{"formula": "Cu2ZnSnO4", "sg": "P-3m1", "case": "under biaxial strain of -0.5% in the (0001) plane", "xc": "PBEsol", "volume [Å³ per atom]": 13}
{"formula": "TiNbAl2", "sg": "Pmmm", "case": "at 3 GPa", "xc": "PBEsol", "volume [Å³ per atom]": 16}
{"formula": "h-BN", "sg": "P6_3/mmc", "case": "[11-20]–[1-100] shear strain: +1.5%", "experimental value": "unstrained BN (hexagonal, P63/mmc): band gap 6.4 eV (approximate)", "xc": "HSE06@PBE", "calculated band gap [eV]": 4.8}
{"formula": "3C-SiC", "case": "under biaxial strain of +0.5% in the (001) plane", "experimental value": "unstrained SiC (3C, F-43m): hole mass 0.45 m_e", "xc": "PBE", "hole mass (harmonic mean over directions) [m_e]": 0.601}
{"formula": "TiSb", "sg": "P63/mmc", "case": "started as wurtzite", "experimental value": "a = 4.07, c = 6.306 Å (NiAs type)", "xc": "r2SCAN", "density [g/cm³]": 5.261, "mean distance to the nearest neighbour [Å]": 2.737, "lattice constant a [Å]": 4.752, "lattice constant c [Å]": 5.475, "shortest distance from Ti to another atom [Å]": 2.737}
{"formula": "rutile MgF2", "case": "under biaxial strain of -2.4% in the (001) plane", "xc": "PBE+D3", "energy relative to the unstrained cell [meV/atom]": 7.325, "mean in-plane stress, positive in tension [GPa]": -4.425}
{"formula": "rutile MnF2", "case": "under biaxial strain of +3.6% in the (001) plane", "experimental value": "unstrained MnF2 (P42/mnm): volume 13.11 Å³/atom (diffraction)", "xc": "MACE-MPA-0 (machine-learned potential)", "remark": "not the ground state", "volume [Å³ per atom]": 15}
{"formula": "NiBr2", "sg": "R-3m", "experimental value": "band gap 3.5 eV (single crystal, 100 K, photoconductivity)", "xc": "r2SCAN", "calculated band gap [eV]": 1.6}
{"formula": "NbWMo2S8", "sg": "P3m1", "xc": "r2SCAN", "remark": "doubtful", "density of states within about 0.4 eV of the Fermi level [states/eV per atom]": 0.181}
{"formula": "TiGe2O6", "sg": "C2", "case": "uniaxial strain ε = -3% along [001]", "xc": "PBEsol", "mean electron effective mass [electron masses]": 1.27}
{"formula": "W2Se3S", "sg": "Cm", "case": "under biaxial strain of -3% in the (100) plane", "xc": "PET-OMat-S+D3(BJ) (machine-learned potential)", "volume [Å³ per atom]": 19}
{"formula": "BaCrSb2", "sg": "I4/mmm", "case": "at 1.5 GPa", "xc": "PBEsol", "volume [Å³ per atom]": 28}